First-principles data

With RPBE against the same mixture, we obtain for NiCeBa₃O₆ in R-3c (compare: mixture) an energy in RPBE above the mixture of its competing phases of 77 meV per atom. Calculations on HoPd4Au2Tl in I4/mmm with vdW-DF3-opt2 yield a volume of 17.3 Å³ per atom. Calculations on InTi₂B₂ in P-6m2 with DFT-PBE yield a volume of 13.1 Å³ per atom. Calculations on tausonite (strontium titanium oxide) with r2SCAN+U yield a shear modulus of 122 GPa and a Young's modulus of 301 GPa. In experiments on it, the shear modulus is 115 GPa and the Young's modulus is 285 GPa.